First-principles data

Task: estimate the PBEsol result for Mg3Ti2 in R-3m.
Answer: V/N 20 A^3/atom

Task: estimate the PBEsol result for Ga2Al3P2Sb3 in R3m (at 6 GPa).
Answer: V/N 23 A^3/atom

Task: estimate the HISS result for Pd3W in No. 139 (+2% strain applied along the [110] axis).
Answer: V/N 15 A^3/atom

Q: What does BEEF-vdW give for Al2IrMo3Ta2 in No. 99?
A: The V/N is 16 A^3/atom.

Task: estimate the PBEsol result for Al2ScB6 in No. 191.
Answer: V/N 9 A^3/atom

Task: estimate the GFN1-xTB (tight binding) result for BP in P-6m2 (-1% uniaxial strain along [1-100]).
Answer: V/N 16 A^3/atom
As measured, unstrained BP (F-43m) has a volume of 11.77 Å³/atom (diffraction).

Task: estimate the r2SCAN result for CdK2Rb2Sb2 in No. 166.
Answer: V/N 47 A^3/atom

Q: What does PET-OMat-S+D3(BJ) (machine-learned potential) give for CuF3 in No. 12?
A: The V/N is 13 A^3/atom.

Task: estimate the PBEsol result for Cd2SeS in P3m1 (2 + 2 superlattice).
Answer: V/N 26 A^3/atom

Task: estimate the r2SCAN+rVV10 result for Re2STe3 in No. 164.
Answer: V/N 24 A^3/atom

Q: What does HSE06 give for TaLaCa2O6 in No. 148 (at p = 20 GPa)?
A: The V/N is 13 A^3/atom.

Task: estimate the PBEsol result for CoTaGe in No. 129.
Answer: V/N 14 A^3/atom